First-principles data

Calculations on BiSbTe3 (space group C2/m) with PET-OMat-S+D3(BJ) (machine-learned potential) yield a volume of 33.0 Å³ per atom. With PW91, we obtain for a neutral titanium-site vacancy (V_{Ti}) in rock-salt titanium monocarbide (space group Fm-3m) (32-atom cell) a density of states within about 0.4 eV of the Fermi level of 0.247 states/eV per atom. Calculations on a (010) film of Sc2In3AlN6 (about 10 Å thick (on the ordered crystal's own axes), with As for the outermost N) with DFT (LDA) (remark: doubtful) yield a work function of 4.98 eV. With hybrid DFT (HSE06), we obtain for Si2CSn (space group R3m) a computed widest gap near the Fermi level of 0.302 eV and a computed gap between filled and empty levels of 0.302 eV. Calculations on a film, in (110) orientation, of LaAu2 (about 8 Å thick, with Zn for the outermost Au) with DFT (PBEsol) yield a work function of 3.27 eV. With DFT (r2SCAN), we obtain for delta-hafnium mononitride a lattice constant a of 4.511 Å. Experimentally, it has a = 4.527 Å (powder X-ray diffraction). With DFT (r2SCAN), we obtain for a zirconium-on-lanthanum substitution (Zr_{La}) in La2Pd5Au5 (space group P-3m1) (1 in 6) (remark: doubtful: it includes the strain energy of another functional's geometry) a substitution energy of 1.98 eV. With DFT (PBE), we obtain for a neutral nitrogen-site vacancy (V_{N}) in Al3N2P (space group Imm2) (30-atom cell, from the pure elements) a formation energy of 4.49 eV. With DFT (PBEsol), we obtain for HfZrTiSiO8 (space group Imm2) a hole mass (harmonic mean over directions) of 1.784 m_e, a shear modulus (Hill average) of 103.3 GPa, a Young's modulus (Hill average) of 268.9 GPa, a highest zone-centre vibration of the computed cell of 833.6 cm⁻¹, a Poisson's ratio (Hill average) of 0.301 and a longitudinal speed of sound in a polycrystal of 7.728 km/s. Calculations on a neutral Cu vacancy (site 2 of 4) in Cu6AlSn (space group Pmm2) (32-atom cell, from the pure elements) with DFT (PBEsol) yield a formation energy of 0.77 eV. With SevenNet-0 (machine-learned potential), we obtain for Li5Al4 (space group P-3m1) (remark: without LO-TO splitting) a highest zone-center phonon of 321 cm⁻¹. With DFT (LDA), we obtain for a neutral germanium-site vacancy (V_{Ge}) (site 2 of 2) in Si3CGe2 (space group P3m1) (24-atom cell) a mean outward shift of the defect site's first shell of neighbours of -0.488 Å and a largest shift of a host atom of 0.553 Å. With DFT (PBE), we obtain for a (11-20) slab of AgInSn (space group P3m1) (5.1 Å film) a density of states within about 0.2 eV of the Fermi level of 0.522 states/eV per atom. Calculations on a nitrogen-on-oxygen substitution (N_{O}) in ceria (cerium(IV) oxide) (space group Fm-3m) (25% N) with DFT (r2SCAN) yield a computed widest gap near the Fermi level of 0.830 eV and a computed gap between filled and empty levels of 0.000 eV. Measurements on undoped CeO2 (cubic, Fm-3m) find a band gap of 3.2 eV. With DFT (PBEsol), we obtain for the (11-20) surface of Nb2CN (space group P3m1) (6.5 Å film) a computed band gap of 0.00 eV. With DFT (PBEsol), we obtain for the (110) surface of ZnTe (space group F-43m) (4.4 Å film) an electron affinity of 3.17 eV. In the lab, ZnTe (F-43m) shows an electron affinity of 3.5 eV (approximate value). Calculations on a neutral Ag vacancy in KMo2AgC2 (space group P-6m2) (24-atom cell) with DFT (PBEsol) yield a mean outward shift of the defect site's first shell of neighbours of 0.013 Å and a largest shift of a host atom of 0.050 Å. With r2SCAN+D3(BJ), we obtain for a lithium-on-magnesium substitution (Li_{Mg}) in ordered Mg0.5Zn0.5Cl2 (space group P-4m2) (1 in 4) a net spin moment of the cell of 0.999 μB and a largest spin moment on one atom of 0.123 μB. Calculations on TiZrO4 (space group P4/nbm) with MACE-MPA-0 (machine-learned potential) yield a volume of 10.9 Å³ per atom. With DFT (PBE), we obtain for Co substituting for Cr in HfZr2CrN4 (space group R3m) (1 in 4) (remark: doubtful) a density of states within about 0.4 eV of the Fermi level of 0.270 states/eV per atom, a spin polarisation near the Fermi level of -11.75 %, a net spin moment of the cell of 4.772 μB and a largest spin moment on one atom of 2.255 μB. With DFT (PBE), we obtain for a hafnium-on-titanium substitution (Hf_{Ti}) (site 2 of 2) in Ti2CoNiSi2 (space group Pmn21) (25% Hf) a density of states within about 0.4 eV of the Fermi level of 0.695 states/eV per atom. Calculations on the (10-10) surface of InAlS3 (space group R-3) (3.7 Å film) with SevenNet-0 (machine-learned potential) yield a surface energy of 0.08 J/m². With SevenNet-0 (machine-learned potential), we obtain for ordered In0.5Ga1.5O3 (space group Cm) a formation energy of -1.80 eV per atom. With rev-vdW-DF2, we obtain for an iron-on-platinum substitution (Fe_{Pt}) (site 1 of 5) in ordered PtS1.4Se0.6 (space group P3m1) (20% Fe) a lattice constant a of 3.593 Å, a lattice constant c of 24.78 Å, a mean distance from the doped site to its 6 nearest neighbours of 2.378 Å and a change in volume per atom of -2.081 %.